We ran LC-ωPBE on CaI<sub>4</sub>Li<sub>2</sub> (C2/m) and found that its calculated E<sub>g</sub> (direct) is 9.943 eV, its Voigt–Reuss–Hill shear modulus is 6.23 GPa, its modulus of elasticity (Hill average) is 16.03 GPa, its ν<sub>VRH</sub> is 0.286, its isotropic aggregate V<sub>P</sub> is 2.385 km s⁻¹ and its polycrystalline shear wave velocity is 1.305 km s⁻¹. We ran hybrid DFT (HSE06) on K<sub>3</sub>O<sub>4</sub>V (I-42m) and found that its calculated E<sub>g</sub> (direct) is 5.257 eV. We ran r²SCANh on O<sub>6</sub>SeSnSr (P312) and found that its calculated E<sub>g</sub> (direct) is 3.994 eV. When O<sub>5</sub>Ta<sub>2</sub> (C2/m) (+2% biaxial strain in the (100) plane) is calculated with HISS+SOC, the calculated E<sub>g</sub> (direct) is 5.614 eV. Experimentally, unstrained O5Ta2 (Amm2) has a band gap of 4.0 eV (powder, diffuse reflectance). When CdHgZn2S4 (Cm) (+1.5% uniaxial strain along [010], other dimensions held) is calculated with evGW0@r²SCAN, the calculated E<sub>g</sub> (direct) is 2.176 eV. When AsInO<sub>8</sub>SbY (I-4m2) is calculated with HISS, the calculated E<sub>g</sub> (direct) is 4.601 eV. When In3Al4P4As3 (R3m) (at 2 GPa) is calculated with hybrid DFT (HSE06), the calculated E<sub>g</sub> (direct) is 1.851 eV. When ordered Sc<sub>0.25</sub>Ga<sub>0.25</sub>Al<sub>0.5</sub>N (Pmm2) (-1% biaxial strain in the (001) plane) is calculated with r²SCAN+rVV10, the calculated E<sub>g</sub> (direct) is 3.038 eV. When ordered Ga<sub>0.5</sub>Al<sub>0.5</sub>P<sub>0.5</sub>Sb<sub>0.5</sub> (Pmm2) (+3% biaxial strain in the (010) plane) is calculated with DFT (r2SCAN) (remark: doubtful: the gap is so narrow that the bands may be crossed or inverted), the calculated E<sub>g</sub> (direct) is 0.277 eV. We ran TPSSh on orthorhombic KAu₂PSe₄ (I222, no. 23) and found that its calculated E<sub>g</sub> (direct) is 1.924 eV. We ran HSE12s on ordered AlAs<sub>0.4</sub>Sb<sub>0.6</sub> (R3m) (on the lattice of Ga5As2Sb3) and found that its calculated E<sub>g</sub> (direct) is 1.148 eV. When ordered In<sub>0.25</sub>Ga<sub>0.25</sub>Al<sub>0.5</sub>N (Amm2) (-0.5% biaxial strain in the (001) plane) is calculated with r²SCANh, the calculated E<sub>g</sub> (direct) is 2.832 eV. We ran rMS-RPBEl on Cd2Be2SSe3 (P3m1) and found that its calculated E<sub>g</sub> (direct) is 1.455 eV. We ran r²SCANh on PtS<sub>2</sub> (P6<sub>3</sub>mc) (-0.8% biaxial strain in the (0001) plane) and found that its calculated E<sub>g</sub> (direct) is 1.826 eV. When CuGaSeTe (I2<sub>1</sub>2<sub>1</sub>2<sub>1</sub>) is calculated with PBEsol+D3(BJ)+U, the calculated E<sub>g</sub> (direct) is 0.549 eV. In experiments on CuGaSeTe (I-42d), the band gap is 1.5 eV (film, optical transmittance and reflectance). When zinc-blende BeS (F-43m) (+2% biaxial strain in the (110) plane, other dimensions held) is calculated with DSH, the calculated E<sub>g</sub> (direct) is 7.006 eV.